With LDA, we obtain for a sheet of Bi3SbTe6 (space group Pm) (2 layers) an electron affinity of 4.71 eV.
Calculations on TaNb₃AsP₃ (space group Cm) with PET-MAD-S 1.6 (machine-learned potential) yield a shear modulus (Hill average) of 97.35 GPa, a Young's modulus (Hill average) of 244.3 GPa, a Poisson's ratio (Hill average) of 0.255, a longitudinal speed of sound in a polycrystal of 6.088 km/s, a transverse speed of sound in a polycrystal of 3.492 km/s and an elastic Debye temperature of 455.4 K.
With GGA-PBEsol, we obtain for InGa2PAs2 (space group Imm2) a volume of 23.5 Å³ per atom.
With LDA, we obtain for a (112̄0)-oriented surface of CoZnAsBr (space group R3m) (d_slab = 7.0 Å) a calculated band gap of 0.00 eV.
With MACE-MPA-0+D3(BJ) (machine-learned potential), we obtain for CdHfCl₆ (space group R3) (remark: without LO-TO splitting) a highest zone-center phonon frequency of 312 cm⁻¹.
With rev-vdW-DF2, we obtain for a (001)-oriented surface of ScZr₂C₃ (space group I4/mmm) (d_slab = 20.8 Å) a work function of 4.60 eV.
Calculations on IrCoPd₂As₂ (space group Pmn2₁) with revPBE yield a density of states within about 0.4 eV of the Fermi level of 0.426 states/eV per atom.
Calculations on a (112̄0)-oriented surface of niccolite (nickel arsenide) (d_slab = 3.6 Å) with SevenNet-0 (machine-learned potential) yield a surface energy of 0.54 J/m².
With GGA-PBE, we obtain for Ru₂IrAg (space group Pmmm) a volume of 14.9 Å³ per atom.
Calculations on a (010)-oriented surface of ordered Hf₀.₅Zr₀.₅O₂ (space group P2₁/m) (d_slab = 7.2 Å) with LAK (remark: doubtful: it includes the strain energy of another functional's geometry) yield a surface energy of 1.25 J/m².
With GGA-PBEsol, we obtain for a (0001)-oriented surface of low quartz (silica) (d_slab = 9.1 Å) (remark: doubtful: the pseudopotential, basis or grid may have caused an error) a mean distance to the nearest neighbour of 1.603 Å and a shortest distance between two atoms of 1.529 Å.
Calculations on a two-dimensional crystal of tetragonal bismuth oxybromide (2-layer stack) with rVV10 yield a cleavage energy of 0.38 J/m².
Measurements on OsP2 (Pnnm) find an optical gap of 1.2 eV (at 300 K, by optical reflectance, on a polycrystal). Calculations on a (010)-oriented surface of marcasite-type osmium diphosphide (d_slab = 11.8 Å) with HSE06 yield a calculated band gap of 1.26 eV.
With LDA, we obtain for a (0001)-oriented surface of ilmenite-type magnesium metastannate (space group R3̄) (d_slab = 4.6 Å) a calculated smallest direct gap of 3.371 eV.
With PBE+D3(BJ), we obtain for a two-dimensional crystal of tantalum diselenide (space group P6₃/mmc) (2-layer stack) a cleavage energy of 0.58 J/m².
With PET-MAD-S 1.6 (machine-learned potential), we obtain for ordered WSi₀.₅Ge₁.₅ (space group Amm2) a volume of 14.6 Å³ per atom.
With LDA, we obtain for Vac_O⁰ in zirconium germanate (space group I4₁/a) (24-atom simulation cell, with respect to the elemental phases) (remark: doubtful: it includes the strain energy of another functional's geometry) a formation energy of 4.36 eV.
With HSE06@PBE, we obtain for a (110)-oriented surface of LiAgF₂ (space group I4̄2d) (d_slab = 3.7 Å) a calculated smallest direct gap of 4.536 eV.
With GGA-PBE, we obtain for a (100)-oriented surface of bismuth oxyselenide (space group I4/mmm) (d_slab = 7.9 Å) a calculated smallest direct gap of 1.567 eV.
With WC, we obtain for a (110)-oriented surface of β-tin (space group I4₁/amd) (d_slab = 8.4 Å) (remark: doubtful) a density of states within about 0.2 eV of the Fermi level of 0.658 states/eV per atom.
Experimentally, bulk ZnSe (wurtzite, P63mc) has a band gap of 2.8 eV (0 K, direct). Calculations on a (112̄0)-oriented surface of wurtzite zinc selenide (d_slab = 6.0 Å) with PBE0@PBE yield a calculated smallest direct gap of 4.062 eV.
Calculations on a (010)-oriented surface of InScAl₂O₆ (space group P2₁/c) (d_slab = 5.1 Å) with HSE06 yield an ionization potential of 7.36 eV.
Calculations on HFeSe₂ (space group Pnma) with SevenNet-0 (machine-learned potential) yield a formation energy of -0.15 eV per atom.
In experiments on InGaO3 (P63/mmc), the volume is 11.42 Å³/atom (diffraction). With MACE-MPA-0 (machine-learned potential), we obtain for InGaO₃ (space group P6₃/mmc) a volume of 12.0 Å³ per atom.